DFT results

| Formula | Space group | Case | Functional | Remark | Volume per atom [Å³/atom] | measured |
|---|---|---|---|---|---|---|
| C4H12Br4FeP | F-43m | +1% biaxial strain in the (001) plane | SevenNet-l3i5+D3(BJ) (machine-learned potential) | - | 14.7 | - |
| Ir7Ni2 | P-31m | - | MACE-MPA-0 (machine-learned potential) | - | 13.8 | - |
| Pb5Se7SnZn | R3m | at 6 GPa | MACE-MPA-0 (machine-learned potential) | - | 25.4 | - |
| K2Ti2O5 | C2/m | - | SCAN+rVV10 | - | 15.4 | - |
| AuCu3InNi | P-6m2 | - | PET-OMat-S (machine-learned potential) | - | 14.5 | - |
| BGaIn2NP3 | P1 | +1% biaxial strain in the (010) plane | SevenNet-0+D3(BJ) (machine-learned potential) | - | 17.6 | - |
| CuInSSe | C2/m | - | PET-OMAD-S (machine-learned potential) | - | 21.3 | - |
| C2TaV2 | Cmc21 | - | GGA-PBEsol | - | 10.5 | - |
| Co4GeMn2Si | P4/mmm | - | HSE06 hybrid DFT | - | 11.3 | - |
| V4CoNi3Si4 | Pmm2 | - | HSE06 hybrid DFT | - | 13.2 | - |
| B2Ni3Pd | Fmm2 | +2% uniaxial strain along [100] | r2SCAN meta-GGA | - | 9.5 | - |
| CGe3Si2 | P3m1 | at 4 GPa | GFN1-xTB (tight binding) | - | 19.0 | - |
| Ga2InS6Sc | Imm2 | - | GGA-PBEsol | - | 21.1 | - |
| MgO2Zn | I-42d | +1.5% biaxial strain in the (001) plane | MACE-MPA-0 (machine-learned potential) | - | 12.4 | - |
| Cs2CeI6 | Fm-3m | - | r2SCAN meta-GGA | - | 48.4 | - |
| RhTeBr | R3m | - | DFT-LDA | - | 23.9 | - |
| PdSn4 | Ccce | - | PET-MAD-S 1.6 (machine-learned potential) | - | 24.2 | volume 23.55 Å³/atom (diffraction) |
| AlMo4Ru5 | P4/mmm | - | GGA-PBEsol | - | 14.1 | - |
| SmFe2C2 | I4/mmm | -1.5% biaxial strain in the (100) plane | GGA-PBEsol | - | 11.3 | - |
| Cr2PtRh | Cmmm | - | GGA-PBEsol | not the ground state; doubtful | 12.8 | - |
| AlGa5P2Sb4 | C2 | -0.8% biaxial strain in the (001) plane | PET-MAD-S 1.6 (machine-learned potential) | - | 25.5 | - |
| Si2C3 | R3m | at 6 GPa | GFN1-xTB (tight binding) | doubtful: it relaxed to a cell whose proportions differ from the given one's by over 8% | 10.0 | - |
| In3Au2Sb5 | C2/m | - | r2SCAN meta-GGA | - | 26.1 | - |
| C14H8Se2 | P21/c | at 1.5 GPa | r2SCAN+D3(BJ) | - | 10.4 | C14H8Se2 (P21/c) at ambient pressure: volume 12.07 Å³/atom (298 K, diffraction) |